First-principles data

[PET-OMat-S (machine-learned potential)] AuGa in #187: lowest optical phonon at the zone centre (negative if imaginary) = 97.34 cm⁻¹
[HSE] Cs2SeF2Cl4 in #139, +2.25% uniaxial strain along [110], other dimensions held (remark: without LO-TO splitting): top optical phonon = 473 cm-1
[PET-MAD-S 1.6 (machine-learned potential)] Al5As4Sb in I-4: energy of formation = -0.5 eV/atom
[GFN1-xTB (tight binding)] Ti4O5 in #87 (remark: without LO-TO splitting): top optical phonon = 388 cm-1
[LDA] CsCl-type CoAl: density of states within about 0.4 eV of the Fermi level = 0.509 states/eV per atom
[rev-vdW-DF2] ScF3 in #164: volume = 12 Å³/atom; vs expt.: ScF3 (Pm-3m): volume = 16.15 Å³/atom (300 K, diffraction)
[LDA] K2Tl2SeS3 in #42 (remark: doubtful): mean electron mass = 0.38 m_e
[PBEsol0] CdGaAsSe in #160: computed band gap = 1.6 eV
[GGA-PBEsol] Mg4SeTe3 in #121: computed smallest direct gap = 2.181 eV
[PET-OMat-S (machine-learned potential)] Ti4IrAu in #123, on the lattice of Ti4IrCu: lowest optical phonon at the zone centre (negative if imaginary) = 80.39 cm⁻¹
[AM05] Hf5FeS6 in P-31m (remark: not the ground state): density of states within about 0.4 eV of the Fermi level = 0.541 states/eV per atom, spin polarisation near the Fermi level = 1.84 %, largest spin moment on one atom = 2.819 μB
[r²SCAN] Cu2HgPbS2Se2 in #42 (remark: metallic, and in good metals electrons carry most of the heat; the lattice part leaves out scattering by electrons, so may be too high): lowest optical phonon at the zone centre (negative if imaginary) = 39.83 cm⁻¹, mean lattice thermal conductivity at 300 K = 1.643 W/(m K), mean lattice thermal conductivity at 300 K with a single isotope of each element = 1.649 W/(m K)
[HSE] CaInSI in #160: computed band gap = 2.4 eV
[PBE0] pyrite-type SiO2 in Pa-3, at 3 GPa: lowest optical phonon at the zone centre (negative if imaginary) = 346.6 cm⁻¹
[GGA-PBEsol] HfNiP in #187, +2.4% biaxial strain in the (0001) plane, other dimensions held: density of states within about 0.2 eV of the Fermi level = 0.569 states/eV per atom, mean Fermi velocity = 4.145 10⁵ m/s, energy relative to the unstrained cell = 25.00 meV/atom, mean in-plane stress, positive in tension = 11.22 GPa
[GGA-PBEsol] Rh5Ag in #123, at 4 GPa: density of states within about 0.2 eV of the Fermi level = 1.269 states/eV per atom
[GGA-PBEsol] CuPt-ordered Ga2PAs in R3m, +0.5% biaxial strain in the (0001) plane: volume = 22 Å³/atom
[r²SCAN] Ag2Zn in #139, +2.4% biaxial strain in the (100) plane (remark: doubtful): energy relative to the unstrained cell = 3.869 meV/atom
[optPBE-vdW] cubic ZrN, +6.75% shear strain between [001] and [110]: density of states within about 0.2 eV of the Fermi level = 0.331 states/eV per atom, mean Fermi velocity = 9.777 10⁵ m/s, shear stress = 7.659 GPa
[SG4] MgY2Al in #225: lowest optical phonon at the zone centre (negative if imaginary) = 157.7 cm⁻¹
[r2SCAN+SOC] Pd6In3Mg2Ga in #65: energy of formation = -0.6 eV/atom
[PET-OMAD-S (machine-learned potential)] Cs2TlCl5 in I4mm: lowest optical phonon at the zone centre (negative if imaginary) = 19.87 cm⁻¹
[HISS] LaYPt2 in Amm2, +0.8% biaxial strain in the (001) plane: density of states within about 0.2 eV of the Fermi level = 0.525 states/eV per atom, mean Fermi velocity = 5.607 10⁵ m/s, energy relative to the unstrained cell = 1.230 meV/atom, mean in-plane stress, positive in tension = 1.030 GPa
[HSE] Y2LuAlO in #123 (remark: without LO-TO splitting): top optical phonon = 408 cm-1
[GGA-PBEsol] Y2Rh2In in Immm: energy of formation = -0.8 eV/atom
[SCAN] AuPbBi in #216: density of states within about 0.2 eV of the Fermi level = 0.355 states/eV per atom, mean Fermi velocity = 8.034 10⁵ m/s
[HSE] NaBaAs in #194: computed band gap = 0.2 eV
[HSE06+BSE] YAlO3 in Pnma, -1.6% biaxial strain in the (001) plane: refractive index at 589 nm with excitons = 2.036; vs expt.: unstrained YAlO3 (Pnma): refractive index = 1.938 (at 589 nm)
[HSE] Lu2HfO5 in #15, on the lattice of Lu2TiO5: computed smallest direct gap = 6.495 eV
[B3LYP] Ag2ZnGeSe3S in #8 (remark: doubtful: it includes the strain energy of another functional's geometry): energy of mixing from Ag2ZnGeS4 and Ag2ZnGeSe4 in the I-42m structure = 3.904 meV/atom
[r2SCAN+SOC] CaScPt2Zn in #119: energy of formation = -1.0 eV/atom
[HSE] Ta2Nb3W in #166: elastic constant C33 = 343.1 GPa, elastic constant C44 = 95.29 GPa, Poisson's ratio (Hill average) = 0.322, longitudinal speed of sound in a polycrystal = 5.146 km/s, transverse speed of sound in a polycrystal = 2.637 km/s, elastic Debye temperature = 335.0 K